Crystal	Symmetry	Case	experiment	Theory	Remark	Result
MnP-type NiSi(100) slab	Pnma	10.2 Å thick	-	RPBE	-	density of states within about 0.2 eV of the Fermi level 0.432 states/eV per atom
Ge1 Mg2 N4 Si1	Pc	-	-	r²SCAN	-	calculated widest gap near the Fermi level 3.979 eV; calculated gap between filled and empty levels 3.979 eV
Al2SiO5	Cmcm	neutral Al vacancy, 48-atom cell	-	PBEsol	-	net spin moment of the cell 2.999 μB; largest spin moment on one atom 0.506 μB
B2 NiAl(110) slab	Pm-3m	8.2 Å thick	work function 4.81 eV (CsCl structure (B2), (110) face, photoemission low-energy cutoff)	PBE	-	work function 4.7 eV
Pt1 Si2 Ti1	P21/m	-	-	PBE	-	density of states within about 0.2 eV of the Fermi level 0.322 states/eV per atom
ordered Ge0.1Si0.9	R3m	P dopant on a Si site (P_{Si}) (site 4 of 9), 1-in-36 replacement	-	PBEsol	-	lattice constant a 3.860 Å; lattice constant c 46.87 Å; mean distance from the doped site to its 4 nearest neighbours 2.346 Å; change in volume per atom -0.660 %
Ba2 Si1(111) slab	Fm-3m	18.5 Å thick	-	r²SCAN	-	surface energy 0.3 J/m2
Cr1 Te4 Ti1	C2/m	nanosheet, 2L	-	rev-vdW-DF2	-	mean distance to the nearest neighbour 2.712 Å; height between the outermost atoms 10.15 Å; mean spacing of the layers 6.656 Å
C3 Hf2 Ta1(001) slab	I4/mmm	13.6 Å thick	-	SevenNet-0 (machine-learned potential)	-	surface energy 1.6 J/m2
Bi1 F1 Sr1 Te2	-	neutral Te-on-Bi antisite (Te_{Bi}) in a sheet, 20-atom supercell	-	PBEsol	doubtful: the k-mesh, or the interpolation on it, may be too coarse	work function 4.5 eV
Bi4 Cl1 O4 P1(010) slab	C2/m	7.8 Å thick	-	PBE	-	mean distance to the nearest neighbour 2.285 Å; distance between the film's outermost nuclei 6.079 Å; shortest distance between two atoms 2.091 Å
Hg2SeTe	R3m	Zn substituting for Hg (next to 1 Se and 3 Te), 1 in 14	-	r²SCAN	-	lattice constant a 4.493 Å; lattice constant c 21.99 Å; mean distance from the doped site to its 4 nearest neighbours 2.593 Å; change in volume per atom -1.683 %